Compound & Symmetry & experiment & Method & Remark & Result \\
\hline
tetragonal Rb$_{2}$PbSnCl$_{6}$ & P4/m & - & PET-OMat-S (machine-learned potential) & - & Hill shear modulus 8.23 GPa; Young's modulus (Voigt–Reuss–Hill average) 21.87 GPa; C11 26.29 GPa; C12 19.07 GPa; C13 12.51 GPa; C33 55.05 GPa \\
monoclinic InGa$_{2}$Al$_{2}$P$_{5}$ & Cm & - & MACE-MPA-0 (machine-learned potential) & - & Hill shear modulus 40.60 GPa; Young's modulus (Voigt–Reuss–Hill average) 105.0 GPa; highest Γ-point phonon frequency of the simulation cell 418.5 1/cm; Voigt-Reuss-Hill Poisson ratio ν$_{VRH}$ 0.294; empirically predicted hardness H$_{V}$ 6.131 GPa; v$_{L}$ (polycrystal) 6.292 km s⁻¹ \\
cubic AlIn$_{3}$N$_{4}$ & P$\bar{4}$3m & - & GGA-PBEsol & - & Hill shear modulus 64.70 GPa; Young's modulus (Voigt–Reuss–Hill average) 169.7 GPa; mixing enthalpy with respect to F$\bar{4}$3m InN and F$\bar{4}$3m AlN 32.93 meV atom⁻¹; Voigt-Reuss-Hill Poisson ratio ν$_{VRH}$ 0.312; empirically predicted hardness H$_{V}$ 9.770 GPa; v$_{L}$ (polycrystal) 6.125 km s⁻¹ \\
orthorhombic W$_{4}$Ag & Fmmm & - & EAM (force field) & - & Hill shear modulus 104.7 GPa; Young's modulus (Voigt–Reuss–Hill average) 274.0 GPa \\
rhombohedral Pb$_{5}$SSe$_{2}$Te$_{2}$ & R3m & - & PET-MAD-S 1.6 (machine-learned potential) & - & Hill shear modulus 22.51 GPa; Young's modulus (Voigt–Reuss–Hill average) 57.90 GPa; C11 74.03 GPa; C12 25.29 GPa; C13 36.32 GPa; C33 62.32 GPa \\
monoclinic Al$_{2}$InGaP$_{4}$ & Pm & - & GFN1-xTB (tight binding) & - & Hill shear modulus 33.39 GPa; Young's modulus (Voigt–Reuss–Hill average) 86.53 GPa; Voigt-Reuss-Hill Poisson ratio ν$_{VRH}$ 0.296; empirically predicted hardness H$_{V}$ 5.041 GPa; v$_{L}$ (polycrystal) 5.901 km s⁻¹; polycrystalline transverse sound velocity 3.177 km s⁻¹ \\
orthorhombic Al$_{3}$GaSb$_{2}$As$_{2}$ & Fmm2 & - & PET-OMat-S (machine-learned potential) & - & Hill shear modulus 32.63 GPa; Young's modulus (Voigt–Reuss–Hill average) 81.84 GPa; highest Γ-point phonon frequency of the simulation cell 336.3 1/cm; mixing enthalpy with respect to P$\bar{4}$m2 Al$_{2}$SbAs and P$\bar{4}$m2 Ga$_{2}$SbAs 1.185 meV atom⁻¹; Voigt-Reuss-Hill Poisson ratio ν$_{VRH}$ 0.254; empirically predicted hardness H$_{V}$ 4.927 GPa \\
zinc-blende InP & F-43m & shear modulus = 34.3 GPa (isotropic average of measured elastic constants), Young's modulus = 93.8 GPa (zincblende, isotropic polycrystal average), C11 = 101.1 GPa (298 K), C12 = 56.1 GPa, C44 = 46 GPa (single crystal, 298 K), Poisson's ratio = 0.36 & PET-OMat-S (machine-learned potential) & - & Hill shear modulus 30.77 GPa; Young's modulus (Voigt–Reuss–Hill average) 78.51 GPa; C11 85.07 GPa; C12 44.97 GPa; C44 41.00 GPa; Voigt-Reuss-Hill Poisson ratio ν$_{VRH}$ 0.276 \\
trigonal Sn$_{4}$Se$_{7}$S & P3m1 & - & PET-OMAD-S+D3(BJ) (machine-learned potential) & doubtful: it relaxed to a cell whose proportions differ from the given one's by over 8% & Hill shear modulus 20.90 GPa; Young's modulus (Voigt–Reuss–Hill average) 54.57 GPa; highest Γ-point phonon frequency of the simulation cell 273.2 1/cm; mixing enthalpy with respect to P$\bar{3}$m1 SnS$_{2}$ and P$\bar{3}$m1 SnSe$_{2}$ 4.194 meV atom⁻¹; Voigt-Reuss-Hill Poisson ratio ν$_{VRH}$ 0.306 \\
Sn2GeSeTe2 & P3m1 & - & PET-OMat-S (machine-learned potential) & - & Hill shear modulus 16.08 GPa; Young's modulus (Voigt–Reuss–Hill average) 40.67 GPa; C11 62.40 GPa; C12 18.68 GPa; C13 19.90 GPa; C33 31.37 GPa \\
cubic CsRbPdCl$_{6}$ & F$\bar{4}$3m & - & PET-MAD-S 1.6 (machine-learned potential) & - & Hill shear modulus 7.14 GPa; Young's modulus (Voigt–Reuss–Hill average) 17.86 GPa; highest Γ-point phonon frequency of the simulation cell 335.2 1/cm; Voigt-Reuss-Hill Poisson ratio ν$_{VRH}$ 0.250; v$_{L}$ (polycrystal) 2.511 km s⁻¹; polycrystalline transverse sound velocity 1.449 km s⁻¹ \\
ordered Hf0.5Ti0.5CoSb & No. 160 & - & MACE-MPA-0 (machine-learned potential) & - & Hill shear modulus 67.85 GPa; Young's modulus (Voigt–Reuss–Hill average) 177.2 GPa; C11 238.3 GPa; C12 103.3 GPa; C13 114.0 GPa; C33 232.1 GPa \\
monoclinic In$_{3}$Ga$_{2}$P$_{3}$As$_{2}$ & Cm & - & PET-MAD-S 1.6 (machine-learned potential) & - & Hill shear modulus 34.90 GPa; Young's modulus (Voigt–Reuss–Hill average) 88.65 GPa; Voigt-Reuss-Hill Poisson ratio ν$_{VRH}$ 0.270; empirically predicted hardness H$_{V}$ 5.270 GPa; v$_{L}$ (polycrystal) 4.739 km s⁻¹; polycrystalline transverse sound velocity 2.661 km s⁻¹ \\
triclinic RbKH$_{2}$In$_{2}$B$_{2}$P$_{4}$O$_{18}$ & P1 & - & SevenNet-l3i5 (machine-learned potential) & - & Hill shear modulus 28.37 GPa; Young's modulus (Voigt–Reuss–Hill average) 72.16 GPa; highest Γ-point phonon frequency of the simulation cell 3469 1/cm; mixing enthalpy with respect to P$\bar{1}$ KHInBP$_{2}$O$_{9}$ and P$\bar{1}$ RbHInBP$_{2}$O$_{9}$ 0.480 meV atom⁻¹; Voigt-Reuss-Hill Poisson ratio ν$_{VRH}$ 0.272; v$_{L}$ (polycrystal) 5.152 km s⁻¹ \\
CoNiGeSi & Pmm2 & - & PET-OMat-S (machine-learned potential) & doubtful: it relaxed to a cell whose proportions differ from the given one's by over 8% & Hill shear modulus 46.95 GPa; Young's modulus (Voigt–Reuss–Hill average) 128.6 GPa; Voigt-Reuss-Hill Poisson ratio ν$_{VRH}$ 0.370; v$_{L}$ (polycrystal) 5.550 km s⁻¹; polycrystalline transverse sound velocity 2.522 km s⁻¹; Debye temperature from elastic constants 366.9 K \\
tetragonal Fe$_{2}$Ni$_{3}$Zn & P4/mmm & - & PET-OMat-S (machine-learned potential) & - & Hill shear modulus 74.88 GPa; Young's modulus (Voigt–Reuss–Hill average) 195.2 GPa; C11 282.9 GPa; C12 60.18 GPa; C13 142.6 GPa; C33 236.6 GPa \\